Simulation summary

1. tetragonal strontium dioxide (I4/mmm): DFT (r2SCAN) hole mass (harmonic mean over directions) 2.427 m_e
2. orthorhombic chromium nickel boride (CrNi2B3) (Amm2): DFT-PBEsol density of states within about 0.4 eV of the Fermi level 0.533 states/eV per atom
3. rhombohedral iron hafnium titanium oxide (Fe2HfTiO6) (R3), at 4.5 GPa: PBE+U largest spin moment on one atom 3.649 μB
4. trigonal tellurium: r²SCAN+D3(BJ) (remark: without LO-TO splitting) highest zone-center phonon 138 cm⁻¹; vs observed: highest zone-centre phonon = 141.1 cm⁻¹ (hexagonal (trigonal) tellurium, Raman)
5. trigonal cadmium mercury sulfide (Cd3HgS4) (P3m1): DFT-PBEsol volume 25 Å³ per atom
6. orthorhombic silver gallium aluminum sulfide (Ag2GaAlS4) (Aem2): PET-MAD-S 1.6 (machine-learned potential) formation energy -0.7 eV per atom
7. tetragonal zinc monoselenide (P4/nmm), +1.5% biaxial strain in the (001) plane: PBE+D3(BJ) static dielectric constant 14; vs observed: unstrained ZnSe (zincblende, F-43m): static permittivity = 9.2
8. Re2 S1 Se3, 2D sheet: rSCAN (remark: doubtful) work function 4.6 eV
9. orthorhombic intermetallic PdAuSn8 (C222): DFT (r2SCAN) lattice constant a 6.499 Å, lattice constant b 11.69 Å, lattice constant c 6.535 Å, density 8.384 g/cm³, mean distance to the nearest neighbour 2.816 Å, shortest distance from Pd to its first shell of neighbours 2.802 Å
10. Sn3Si5 (Cm): DFT (LDA) (remark: doubtful: it includes the strain energy of another functional's geometry) formation energy 0.1 eV per atom
11. NbZn2 (Fd-3m): DFT (r2SCAN) (remark: without LO-TO splitting) highest zone-center phonon 329 cm⁻¹
12. chalcopyrite CuGaS2 (I-42d): PET-MAD-S 1.6 (machine-learned potential) elastic constant C44 47.09 GPa, Poisson's ratio (Hill average) 0.315, longitudinal speed of sound in a polycrystal 5.286 km/s, transverse speed of sound in a polycrystal 2.749 km/s, elastic Debye temperature 345.5 K; vs observed: Debye temperature = 356 K (single crystal)
13. orthorhombic Co1 Ge1 Pd5 Si2 (Amm2), -3% uniaxial strain along [100], other dimensions held: PET-OMat-S (machine-learned potential) energy relative to the unstrained cell 7.580 meV/atom, uniaxial stress, positive in tension -5.831 GPa
14. trigonal Al2 Ga1 N1 Sb2 (P3m1): DFT-PBE formation energy 0.1 eV per atom
15. trigonal C2 Ge2 Hf1 Si3 (P3m1): rVV10 density of states within about 0.2 eV of the Fermi level 0.319 states/eV per atom
16. hexagonal tantalum tungsten sulfide (TaWS4) (P-6m2), +1% biaxial strain in the (0001) plane: optB88-vdW volume 19 Å³ per atom
17. trigonal zirconium hafnium oxide (Zr2HfO6) (P-3m1): MACE-MPA-0 (machine-learned potential) (remark: without LO-TO splitting) highest zone-center phonon 630 cm⁻¹
18. rhombohedral tantalum zirconium silicide (TaZrSi2) (R-3m), +2% biaxial strain in the (0001) plane: PW91 volume 18 Å³ per atom
19. NbReS2Se2 (P-6m2): LDA+SOC theoretical band gap 0.0 eV
20. trigonal Al2 Ga2 S1 Se3 (P3m1), at 3 GPa: HSE06@PBE theoretical smallest direct gap 2.513 eV
21. tetragonal intermetallic TaCoNi8Al2 (P4/mmm): DFT-PBE largest spin moment on one atom 0.390 μB
22. trigonal Al2 Bi1 P1 (P3m1): PET-OMat-S (machine-learned potential) bulk modulus 52 GPa
23. rhombohedral magnesium metagermanate (R32), -1.2% biaxial strain in the (0001) plane: DFT-PBEsol lattice constant a 4.952 Å, lattice constant c 13.46 Å, density 5.052 g/cm³, mean distance to the nearest neighbour 1.924 Å, shortest distance from Mg to its first shell of neighbours 1.963 Å, longest distance from Mg to its first shell of neighbours 2.156 Å; vs observed: unstrained MgGeO3 (ilmenite, R-3): density = 4.97 g/cm³
24. tetragonal Al5 As1 P4 (I-4), -1% biaxial strain in the (001) plane: DFT-PBEsol electron effective mass 0.31 electron masses